Formula & Space group & System & observed & Functional & Remark & Result \\
\hline
TiVRhGa & F-43m & - & - & OFR2 & - & average DOS within approximately ±0.4 eV of the Fermi level 0.331 states/eV per atom; near-EF spin polarization -56.02 %; largest local spin magnetic moment μ_spin 2.244 μ_B \\
BaPt & P63/mmc, No. 194 & - & volume 30.01 Å³/atom (293 K, diffraction) & HSE03 & - & average volume per atom 30.6 Å³ per atom \\
MgCd3Sn2O8 & R-3m, No. 166 & - & - & PET-OMat-S+D3(BJ) (machine-learned potential) & without LO-TO splitting & highest phonon wavenumber at q = 0 (without LO–TO splitting) 646 cm-1 \\
InSnSb2 & Cmmm, No. 65 & - & - & GGA-PBEsol & - & formation enthalpy 0.02 eV/atom \\
HfThBr8 & I-4m2 & - & - & PET-MAD-S 1.6 (machine-learned potential) & - & elastic tensor component C44 14.19 GPa; Voigt-Reuss-Hill Poisson ratio ν_VRH 0.256; longitudinal acoustic velocity (polycrystalline average) 3.268 km s⁻¹; speed of sound (shear waves, polycrystal) 1.871 km s⁻¹; θD^el 199.1 K \\
NaMg4SbBi2 & P4/mmm, No. 123 & - & - & HSE & - & computed direct band gap 0.799 eV \\
HfCuIn & P63mc, No. 186 & - & - & PET-OMat-S (machine-learned potential) & - & lowest optical-branch frequency at the BZ center (negative for an imaginary mode) 95.87 cm-1 \\
ordered AlP0.5Sb0.5 & P-4m2, No. 115 & (110) in-plane biaxial strain of -1% & - & MACE-MPA-0 (machine-learned potential) & - & average volume per atom 24.5 Å³ per atom \\
laurite (RuS2) & - & at 3 GPa & - & PET-OMAD-S (machine-learned potential) & - & Voigt–Reuss–Hill shear modulus 123.5 GPa; E_VRH 304.9 GPa; elastic tensor component C11 425.0 GPa; elastic tensor component C12 74.37 GPa; elastic tensor component C44 97.38 GPa; Voigt-Reuss-Hill Poisson ratio ν_VRH 0.234 \\
KRbMg3GeP4 & P2, No. 3 & under uniaxial strain of -2.4% in the [001] direction & - & PET-MAD-S 1.6+D3(BJ) (machine-learned potential) & - & lowest optical-branch frequency at the BZ center (negative for an imaginary mode) 67.57 cm-1 \\
ScPO4 & P21/c & - & - & GGA-PBEsol & - & K0 215 GPa \\
KAgTe & P63/mmc, No. 194 & - & - & r²SCAN & - & average volume per atom 31.8 Å³ per atom \\
ordered ZnS0.5Se0.5 & I41/amd, No. 141 & at 2 GPa & - & HSE & - & lowest optical-branch frequency at the BZ center (negative for an imaginary mode) -46.12 cm-1 \\
InAu2Sb & R-3m, No. 166 & under uniaxial strain of +1.6% in the [1-100] direction & - & r²SCAN & - & average volume per atom 22.9 Å³ per atom \\
LiVTe2 & P63/mmc, No. 194 & (0001) in-plane biaxial strain of -1% & - & MS2 & - & average volume per atom 20.7 Å³ per atom \\
Li2YRhO4 & P2/m, No. 10 & keeping the Li2ScRhO4 lattice & - & SevenNet-l3i5 (machine-learned potential) & - & lowest optical-branch frequency at the BZ center (negative for an imaginary mode) 103.6 cm-1 \\
Sc2ZrGaO & P4/mmm, No. 123 & - & - & GGA-PBEsol & - & basal-plane resistivity scaling figure of merit (ρ0λ) 12.41 10⁻¹⁶ Ω m²; ρλ along the c-axis 16.48 10⁻¹⁶ Ω m²; Voigt-Reuss-Hill Poisson ratio ν_VRH 0.293; longitudinal acoustic velocity (polycrystalline average) 6.155 km s⁻¹; speed of sound (shear waves, polycrystal) 3.329 km s⁻¹; θD^el 437.3 K \\
Pt5Zn3 & R-3m, No. 166 & - & - & MS0 & - & average DOS within approximately ±0.2 eV of the Fermi level 0.370 states/eV per atom \\
MgCdSSe & P3m1, No. 156 & (0001) in-plane biaxial strain of -1% & - & r²SCAN & - & relative change in the (0001) interplanar spacing 0.873 % \\
Th3Te3H3IBr2 & Cm, No. 8 & - & - & rVV10 & doubtful: two programs disagree under rVV10 & effective mass of electrons 2.49 mₑ \\
SrAlSiN3 & P21, No. 4 & - & - & r²SCAN & - & average distance d_avg from N to the 2 nearest atoms 1.789 angstrom \\
MgPb4S5 & R3m & - & - & GGA-PBEsol & without LO-TO splitting & highest phonon wavenumber at q = 0 (without LO–TO splitting) 345 cm-1 \\
Y3Si2N3O4 & I-4m2 & - & - & r²SCAN & - & effective mass of electrons 0.45 mₑ \\
WAl & P63/mmc, No. 194 & keeping the TaAl lattice & - & HSE & - & average DOS within approximately ±0.2 eV of the Fermi level 0.458 states/eV per atom; mean magnitude of the group velocity on the Fermi surface 7.412 10⁵ m/s \\